DFT results

Task: estimate the DFT (LDA) result for W2SSe2Te (P3m1) (ordered P3m1 structure with 13% unlike-atom pairs) (remark: doubtful: a label or description may not fit the structure that was computed).
Answer: calculated bandgap energy 0.6 eV

Task: estimate the DFT (r2SCAN) result for Pb3C2Ge (P6_3mc).
Answer: average DOS within approximately ±0.4 eV of the Fermi level 0.256 states/eV per atom

Task: estimate the DFT-PBEsol result for NiCdO4 (Imma).
Answer: maximum distance from Ni to its first-shell neighbors 1.888 angstrom

Task: estimate the DFT (r2SCAN) result for Li6MnCl8 (Fm-3m).
Answer: calculated bandgap energy 3.5 eV

Q: What does PET-OMat-S (machine-learned potential) give for ordered Ta0.75Nb0.25C (C2/m) (uniaxial strain ε = +0.8% along [010])?
A: The energy difference ΔE with respect to the unstrained lattice is 0.970 meV/atom and the tension-positive uniaxial stress is 3.280 GPa.

Q: What does PET-OMAD-S (machine-learned potential) give for Pb4SnSeTe4 (R3m)?
A: The mean atomic volume is 32 Å^3/atom.

Task: estimate the DFT-PBEsol result for Al4PN3 (P-43m).
Answer: min. optical phonon freq. at Γ (imag. as negative) 236.4 cm-1

Q: What does DFT-PBEsol give for YScN2 (P2/m)?
A: The calculated bandgap energy is 0.0 eV.

Q: What does DFT-PBEsol give for ScGaAl2O6 (R3)?
A: The E_f is -2.9 eV per atom.

Task: estimate the DFT-PBE result for Ru3Pt (Pm-3m).
Answer: bulk modulus B0 299 GPa

Q: What does DFT-PBEsol give for KAlO2 (Fd-3m) (on the lattice of RbAlO2)?
A: The calculated Eg^dir is 2.881 eV.

Task: estimate the DFT (r2SCAN) result for TiNiSi2 (P4/mmm) (biaxially strained by +1.5% in the (001) plane).
Answer: calculated bandgap energy 0.0 eV

Q: What does BLYP give for LiAg2Al (P4/mmm) (biaxially strained by +1.5% in the (001) plane) (remark: without LO-TO splitting)?
A: The top zone-centre optical mode is 296 cm-1.

Task: estimate the DFT-PBEsol result for stishovite (silica).
Answer: calculated Eg^dir 5.391 eV
Measurements on SiO2 (P42/mnm) find an optical gap of 8.75 eV (single crystal, 290 K, optical absorption threshold).

Q: What does GFN1-xTB (tight binding) give for GeSi5 (Pm) (+2.4% shear strain between [010] and [001])?
A: The calculated bandgap energy is 0.2 eV.

Task: estimate the DFT-PBE result for In2GeHfO7 (Cm) (remark: without LO-TO splitting).
Answer: top zone-centre optical mode 915 cm-1

Q: What does DFT-PBE give for CoNi2Si6 (P-3m1) (biaxially strained by -0.5% in the (0001) plane)?
A: The lattice constant a is 3.801 angstrom, the lattice parameter c is 9.359 angstrom, the theoretical density is 4.890 g/cc, the mean distance to the closest neighbouring atom is 2.309 angstrom, the shortest Si–neighbor distance in the first coordination shell is 2.287 angstrom and the maximum distance from Si to its first-shell neighbors is 2.686 angstrom.

Task: estimate the DFT-PBEsol result for Ba3ZrTi2O9 (P4mm) (uniaxial strain ε = -1% along [001]).
Answer: mean atomic volume 13 Å^3/atom

Task: estimate the PET-MAD-S 1.6 (machine-learned potential) result for TiVGe2 (R-3m).
Answer: G_VRH 65.07 GPa, Young's modulus (Voigt–Reuss–Hill average) 162.9 GPa, C11 190.6 GPa, C12 46.99 GPa, C13 87.00 GPa and C33 162.4 GPa

Task: estimate the LAK result for a 2D form of ordered W0.5Mo0.5Se2 (under an in-plane biaxial strain of +2.4%).
Answer: E_vac − E_VBM 5.5 eV

Q: What does DFT (r2SCAN) give for bismuth chromite (BiCrO3) (R32)?
A: The hole eff. mass (directional harmonic avg.) is 0.984 m₀, the G_VRH is 44.63 GPa, the Young's modulus (Voigt–Reuss–Hill average) is 122.4 GPa, the C11 is 246.8 GPa, the C12 is 152.6 GPa and the C13 is 127.8 GPa.

Q: What does rev-vdW-DF2 give for AlB3N2Sb2 (Pmm2)?
A: The E_f is 0.3 eV per atom.

Q: What does DFT-PBEsol give for Na5LiSe6 (P-62m) (at a pressure of 3 GPa)?
A: The mean atomic volume is 22 Å^3/atom.

Task: estimate the DFT (r2SCAN) result for NbWHf2O8 (Immm) (remark: doubtful: it includes the strain energy of another functional's geometry).
Answer: E_f -3.0 eV per atom